Calculated properties

Compound; Space group; System; Theory; Remark; ΔHf [eV atom⁻¹]; experiment
6H-SiC; P63mc; -; DFT (PBEsol); doubtful: it includes the strain energy of another functional's geometry; -0.27; formation enthalpy = -65.2 kJ/mol (6H, 298 K)
orthorhombic CoNiSn2; No. 25; -; DFT (r2SCAN); doubtful: it includes the strain energy of another functional's geometry; 0.15; -
In3GaSb2Bi2; Cm; -; DFT (LDA); -; -0.05; -
orthorhombic PdPtS2; No. 25; -; DFT (r2SCAN); doubtful: it includes the strain energy of another functional's geometry; -0.51; -
monoclinic Hf2Ta5N7; No. 12; -; DFT (PBE); -; -1.07; -
trigonal Tl2BiAsSnS6; No. 143; -; SevenNet-l3i5 (machine-learned potential); -; -0.33; -
rhombohedral In3GaO6; No. 146; -; SevenNet-l3i5+D3(BJ) (machine-learned potential); -; -1.69; -
trigonal Au3In; No. 164; -; vdW-DF; -; 0.02; -
hexagonal Au6BSi2; No. 189; -; DFT (PBEsol); doubtful: it includes the strain energy of another functional's geometry; 0.25; -
rhombohedral Ge7S3Se4; No. 160; R3m-type order, 14% pairs of dissimilar atoms; MACE-MPA-0 (machine-learned potential); -; -0.21; -
trigonal TaNbTe4; No. 164; -; DFT (LDA); doubtful: it includes the strain energy of another functional's geometry; -0.39; -
tetragonal ZrNbN2; No. 123; -; DFT (PBEsol); -; -1.53; -
rhombohedral Co3Cu3Sn2; No. 160; -; r2SCAN+rVV10; doubtful: it includes the strain energy of another functional's geometry; 0.16; -
cubic AgCuPtSn; No. 216; -; DFT (LDA); -; -0.13; -
orthorhombic InAl2N2As; No. 44; -; DFT (PBE); doubtful: it includes the strain energy of another functional's geometry; -0.72; -
cotunnite-type MgH2; -; -; DFT (PBEsol); -; -0.16; MgH2 (rutile type, P42/mnm): formation enthalpy = -74.5 kJ/mol, or -0.257 eV/atom (298 K)
cubic TaCu; No. 221; -; PET-OMat-S (machine-learned potential); -; 0.19; -
rhombohedral Hg5Se2Te3; No. 166; -; DFT (LDA); -; -0.09; -
B20 NiSi; P213; -; DFT (PBEsol); -; -0.51; NiSi (Pnma): formation enthalpy = -0.447 eV/atom
hexagonal Ti3Co3Ge2Si; No. 174; -; DFT (PBEsol); -; -0.73; -
vacancy-ordered double perovskite Cs2WCl6; -; -; PET-OMAD-S (machine-learned potential); -; -1.43; formation enthalpy = -1446 kJ/mol (298 K, combustion calorimetry)
monoclinic Ga6AsSb5; No. 8; -; DFT (PBEsol); -; -0.13; -
orthorhombic ZrWSi4; No. 22; -; SCAN; doubtful: it includes the strain energy of another functional's geometry; -0.30; -
FeCr2Se4; Fd-3m; -; DFT (PBEsol); -; -0.36; -
InAlB2P4; R3m; -; PET-MAD-S 1.6 (machine-learned potential); -; -0.15; -
hexagonal Bi2InGaO6; No. 187; -; DFT (r2SCAN); doubtful: it includes the strain energy of another functional's geometry; -1.56; -
L21 LuAu2In; -; -; revTPSS; doubtful: it includes the strain energy of another functional's geometry; -0.70; -
cubic ReTe2; No. 205; -; DFT (LDA); -; 0.18; -
cubic Ni2CuSn; No. 216; -; PET-OMat-S (machine-learned potential); -; -0.06; -
tetragonal BaSrO4; No. 97; -; DFT (PBEsol); -; -1.76; -
orthorhombic PrCo8P5; No. 59; -; DFT (PBE); -; -0.72; -
orthorhombic TiCrN2; No. 25; -; DFT (PBEsol); -; -1.26; -